Calculated properties

BaGa2As2 (P21/c), +1.2% biaxial strain in the (001) plane / PBE / strain energy 1.118 meV atom⁻¹ / average in-plane stress (tensile positive) 0.566 GPa
cubic LAO, uniaxial strain ∥ [001]: -3%, transverse dimensions constant / PBEsol+D4 / computed minimum direct band gap 3.301 eV; vs observed: unstrained LaAlO3 (perovskite, R-3c): band gap = 5.6 eV
Nb2ZrHfO8 (P-4m2) / PBE / formation energy -2.89 eV per atom
In3NSb2 (Immm), at 4.5 gigapascals / LDA / computed Eg 0.00 eV
NiCoRuSi6 (Imm2) / PBE / formation energy -0.39 eV per atom
AlTi6SiC4 (P-6m2), biaxially strained by +2% in the (0001) plane / PET-OMAD-S (machine-learned potential) / V/N 12.4 Å³/atom
TaO2F (P4/mmm), +1.5% uniaxial strain along [110] / HSE06@PBE / computed minimum direct band gap 4.254 eV; vs observed: unstrained TaO2F (Pm-3m): optical gap = 4.1 eV (powder, diffuse reflectance)
Pt2ZrSi3 (Pmc21) / LDA / computed Eg 0.00 eV
WSnO5 (Pmn21) / RPBE / computed Eg 1.17 eV
NiAs-type MoN (P63/mmc), +0.5% biaxial strain in the (0001) plane / PBE+rVV10L / V/N 10.1 Å³/atom; vs observed: unstrained MoN (P63mc): volume = 10.01 Å³/atom (diffraction)
corundum-type Ti2O3 (R-3c), -1% biaxial strain in the (10-10) plane / GFN1-xTB (tight binding) / V/N 9.4 Å³/atom; vs observed: unstrained Ti2O3 (R-3c): volume = 10.53 Å³/atom (diffraction)
TaTiO4 (I-4m2), uniaxial strain ∥ [100]: +3%, transverse dimensions constant / PBE / magnetization M 0.13 μB/atom
Al2AsSb (R3m) / PBE (remark: doubtful: it includes the strain energy of another functional's geometry) / formation energy -0.29 eV per atom
RuMnLaSi2 (I-4m2), +3% axial strain in the [100] direction / LDA / computed Eg 0.00 eV
L12 InPt3 / PBEsol / computed Eg 0.00 eV; vs observed: band gap = 0 eV (Cu3Au type, a metal, no gap)
α-FeSO4 (Cmcm), -1.2% uniaxial strain along [100] / PBE / V/N 12.1 Å³/atom; vs observed: unstrained FeSO4 (Pnma): volume = 11.81 Å³/atom (293 K, diffraction)
ScAlO3 (R3c) / LDA / density 4.217 g/cm^3 / average nearest-neighbor distance 1.893 Å / lattice constant a 5.019 Å / lattice parameter c 12.99 Å / ⟨dNN⟩ (Sc site, 6-fold coordination) 2.104 Å; vs observed: ScAlO3 (perovskite, Pnma): density = 4.28 g/cm³
SnSi3O8 (C2/m) / PBEsol / min. optical phonon freq. at Γ (imag. as negative) 173.1 cm⁻¹ / one-third of the trace of the high-frequency dielectric tensor 3.753 / isotropically averaged refractive index n(λ → ∞) 1.937
SiGe (P21/m), -1% biaxial strain in the (001) plane / PBEsol / lattice constant a 5.478 Å / unit cell dimension b 3.884 Å / lattice parameter c 7.888 Å / density 3.986 g/cm^3 / average nearest-neighbor distance 2.365 Å / d_min(Si–first shell) 2.345 Å
HgFe2O4 (mercury ferrite) (I41/amd) / PBE+U / lattice constant a 6.278 Å / lattice parameter c 8.964 Å
Rb2SiF6 (rubidium fluorosilicate) (Fm-3m) / MS2 / V/N 16.8 Å³/atom
V4GaS8 (F-43m) / CHGNet 0.3.0 (machine-learned potential) / V/N 17.6 Å³/atom; vs observed: volume = 17.34 Å³/atom (diffraction)
Ni8As6BiSb (Fmm2), +3% axial strain in the [001] direction / r2SCAN+rVV10 / D(E) averaged from about 0.4 eV below to about 0.4 eV above EF 0.581 states/eV per atom
ordered Mo0.75W0.25S2 (P-6m2) / optB88-vdW / formation energy -1.20 eV per atom
ordered Ta1.5Nb0.5O5 (Pm) / PBE0@PBE / computed minimum direct band gap 5.457 eV
Sn3Cu8Ni (I-4m2) / PBEsol / D(E) averaged from about 0.4 eV below to about 0.4 eV above EF 0.259 states/eV per atom
Y2InHf2N5 (R-3m) / PBE / formation energy -1.39 eV per atom
CdLi2SiTe4 (I-4) / PBE / conduction-band effective mass 0.61 mₑ
RhSi (rhodium silicide) (P21/c), biaxially strained by -2.25% in the (001) plane / PBEsol / D(E) averaged from about 0.2 eV below to about 0.2 eV above EF 0.113 states/eV per atom
ordered W0.5Mo0.5Te2, ultrathin sheet, biaxial strain ε∥ = -0.8% / Stillinger-Weber (force field) (remark: without LO-TO splitting) / top zone-centre optical mode 315 cm⁻¹
CdK2F2Cl2 (P4/mmm) / r²SCAN (remark: doubtful: it includes the strain energy of another functional's geometry) / formation energy -2.32 eV per atom
antifluorite Mg2Sn (Fm-3m), at 3 GPa / PBEsol / min. optical phonon freq. at Γ (imag. as negative) 212.5 cm⁻¹